Simulation summary

Within rVV10, a two-dimensional (2D) nanosheet of FeMnPBr [Pmm2] (4-layer slab) is found to have a theoretical band gap of 0.0 eV.

Within PBE+D3(BJ), a two-dimensional (2D) nanosheet of PtHfSSe3 [Pm] (2-layer slab) is found to have a theoretical band gap of 0.5 eV.

Within r2SCAN+D3(BJ), Ga3P2As [Cmc2_1] is found to have a theoretical band gap of 1.5 eV.

the (100) rutile GeO2 surface (slab thickness = 6.6 Å) was studied in PBE, where its theoretical band gap equals 2.4 eV. Experiment gives bulk GeO2 (rutile, P42/mnm) a band gap of 4.68 eV (10 K, optical absorption).